Simulation summary

According to r2SCAN, Y3Hf2N5 (space group C2/m) has a density of 8.73 g/cm³, an energy above competing phases of 12 meV/atom, a cohesive energy of 6.87 eV/atom and a states at Fermi level of 0.19 per eV per atom. According to r²SCAN+U+rVV10, CuO (space group P-1) has a largest atomic moment of 0.65 μB, a magnetisation of 0.06 T and a lead of parallel spins over the best other order of -51 meV per magnetic atom. In the lab, CuO (C2/c) shows an ordered moment of 0.64 μB (for Cu). According to r2SCAN, trigonal Y$_3$IrTe$_2$ (space group P$\bar{3}$m1) has a shear modulus of 34 GPa and a Young's modulus of 85 GPa. According to HSE06, triclinic Li$_4$Mg$_2$GeSi$_3$Te$_4$S$_8$ (space group P1) has a calculated least direct gap of 2.20 eV and a calculated band gap with spin-orbit coupling of 2.14 eV. At the r2SCAN level, Hf6RhGa2 (space group P-62m) shows a formation energy of -0.50 eV/atom. At the r2SCAN level, a neutral missing zinc atom in orthorhombic YIrZn (space group Cmcm) shows a change of the net moment by a vacancy of 0.00 μB. According to r²SCAN+rVV10, trigonal Ga$_2$S$_3$ (space group P$\bar{3}$c1) has a bulk modulus of 21 GPa. Experimentally, Ga2S3 (Cc) has a bulk modulus of 49 GPa (powder, high-pressure X-ray diffraction data of Lai et al.). At the LDA level, pyrite-type NiAs2 (space group Pa-3) shows a density of 7.64 g/cm³, an energy above competing phases of 12 meV/atom and a states at Fermi level of 0.25 per eV per atom. As measured, it has a density of 7.24 g/cm³ (pyrite, 298 K).